Band gap: theory against experiment

ErNi2B2C (I4/mmm). Calculations give 0.00 eV with PBEsol. Experiment gives 0 eV (LuNi2B2C type, a metal, no gap).

B19 MoIr. Calculations give 0.00 eV with HSEsol+SOC, 0.00 eV with MS0, 0.00 eV with r²SCAN, 0.00 eV with PBE, 0.00 eV with HSE06, 0.00 eV with LDA, 0.00 eV with TPSS and 0.00 eV with PW91+SOC. In the lab it is 0 eV (a metal, no gap).

β-ZrI2. Calculations give 0.30 eV with r2SCAN+D3, 0.34 eV with r²SCAN, 0.19 eV with LDA, 0.20 eV with rev-vdW-DF2, 0.30 eV with r2SCAN+rVV10, 0.65 eV with HSE06@PBE, 0.67 eV with HSE06 and 0.19 eV with vdW-DF3-opt2. Experiment gives 0.1 eV (β (WTe2 type), approximate, electrical).

cubic Cs2AgBiCl6. Calculations give 1.95 eV with MS2, 2.15 eV with rSCAN, 3.54 eV with PBE0, 3.52 eV with GW (G₀W₀@r2SCAN), 1.49 eV with LDA, 2.82 eV with HSE06, 2.17 eV with r2SCAN+D3 and 1.59 eV with PBEsol. In the lab it is 2.77 eV (elpasolite (double perovskite), powder, indirect), 2.8 eV (indirect), 2.5 eV (optical gap, from a Tauc plot for an indirect gap, at an unstated temperature, by diffuse reflectance, on a single crystal) and 2.61 eV (optical gap, UV-vis absorption).

LaH3 (Fm-3m). Calculations give 0.66 eV with mBJ, 0.00 eV with PBEsol, 0.26 eV with HSE06, 0.00 eV with PBE, 0.00 eV with LDA, 0.82 eV with GW (G₀W₀@HSE06), 0.70 eV with GW (G₀W₀@r2SCAN) and 0.15 eV with r²SCAN. Measurements give 1.87 eV (optical gap).

AgAuTe4 (P2/c). Calculations give 0.00 eV with rVV10, 0.00 eV with r²SCAN, 0.00 eV with PBE, 0.00 eV with mBJ, 0.74 eV with PBE0, 0.00 eV with LDA, 0.00 eV with HSE06 and 0.00 eV with PBEsol. Experiment gives 0 eV (metallic, no gap).

kesterite Cu2ZnSnSe4. Calculations give 0.80 eV with HSE06, 0.00 eV with SCAN, 0.00 eV with LDA, 0.00 eV with PBEsol, 0.00 eV with PBE, 2.20 eV with PBE0-1/3, 0.07 eV with r²SCAN and 0.00 eV with TPSS. Measurements give 0.96 eV (kesterite, direct, at zone centre, optical absorption) and 1.0 eV (kesterite, approximate value).

Ca3Fe2O5Cl2 (I4/mmm). Calculations give 2.64 eV with r2SCAN+U+rVV10, 0.00 eV with r²SCAN, 3.68 eV with HSE06, 2.23 eV with PBEsol+DMFT, 2.63 eV with GW (G₀W₀@r2SCAN), 0.00 eV with PBEsol, 0.00 eV with SCAN and 0.00 eV with r2SCAN-L. In the lab it is 2.08 eV (optical gap, from a direct-gap Tauc fit, at an unstated temperature, by optical absorption).

Aurivillius-phase BaBi2Nb2O9. Calculations give 1.46 eV with LDA, 2.84 eV with HSE06+D3(BJ), 2.86 eV with HSEsol, 1.91 eV with r2SCAN+D3(BJ), 2.84 eV with HSE06, 3.59 eV with DD-RSH-CAM, 2.93 eV with GW (G₀W₀@r2SCAN) and 1.90 eV with r²SCAN. Measurements give 3.3 eV (powder, UV-visible absorption edge) and 3.2 eV (powder, UV-visible absorption).

C15 LaRu2. Calculations give 0.00 eV with LDA, 0.00 eV with SCAN, 0.00 eV with r2SCAN+rVV10, 0.00 eV with PBEsol, 0.00 eV with HSE06, 0.00 eV with WC, 0.00 eV with r²SCAN and 0.00 eV with PBE. Experiment gives 0 eV (Laves, a metal, no gap).

C4H10N2O4 (P212121). Calculations give 6.62 eV with HSE06+D3(BJ), 5.28 eV with r2SCAN+D3(BJ)-ATM, 6.62 eV with HSE06+D3, 4.78 eV with optB88-vdW, 4.65 eV with rVV10, 5.25 eV with r2SCAN+rVV10, 4.70 eV with LDA and 4.82 eV with EV93. Measurements give 5.1 eV (optical gap, single crystal, UV-vis absorbance and diffuse reflectance edge).

NaInS2 (R-3m). Calculations give 2.93 eV with GW (G₀W₀@PBE), 3.20 eV with mBJ, 1.79 eV with PBEsol, 1.66 eV with LDA, 3.30 eV with G0W0 with spin-orbit coupling, 3.28 eV with GW (G₀W₀@r2SCAN), 2.81 eV with HSE06 and 1.83 eV with PBE. Measurements give 2.3 eV.